{"formula": "NiPt2CoSi2", "sg": "R3m, no. 160", "case": "(0001)-plane biaxial strain: +1.5%", "xc": "hybrid DFT (HSE06)", "calculated electronic band gap [eV]": 0.0}
{"formula": "SnSrSb2O8", "sg": "C2/m, no. 12", "xc": "hybrid DFT (HSE06)", "calculated electronic band gap [eV]": 3.3}
{"formula": "Cr4MnCaSe8", "sg": "F-43m, no. 216", "xc": "hybrid DFT (HSE06)", "minimum optical phonon frequency ω_min at the Γ point (imaginary modes negative) [cm-1]": 83.29}
{"formula": "CoRhBaP2", "sg": "I-4m2, no. 119", "case": "keeping the BaRhCoAs2 lattice", "xc": "r2SCAN+rVV10", "mean density of states in a window of roughly ±0.2 eV centred on EF [states/eV per atom]": 0.548, "spin polarisation near the Fermi level [%]": 35.47, "largest local magnetic moment (spin contribution) [μ_B]": 0.935}
{"formula": "CuZrMg", "sg": "P4/nmm, no. 129", "xc": "EAM (force field)", "remark": "doubtful: it relaxed to a cell whose proportions differ from the given one's by over 8%", "mean atomic volume [Å^3/atom]": 19}
{"formula": "La2OS2", "sg": "Ibam, no. 72", "xc": "DFT-PBEsol", "mean atomic volume [Å^3/atom]": 22}
{"formula": "strontium disilicide", "sg": "P63/mmc, no. 194", "xc": "DFT-PBEsol", "elastic Debye temperature θD [K]": 328.1, "experimental value": "SrSi2 (P4332): Debye temperature 380 K (polycrystal, from elastic constants, quoted from Hashimoto et al.)"}
{"formula": "VTi2CN2", "sg": "Cm, no. 8", "xc": "DFT-PBEsol", "bulk elastic modulus [GPa]": 276}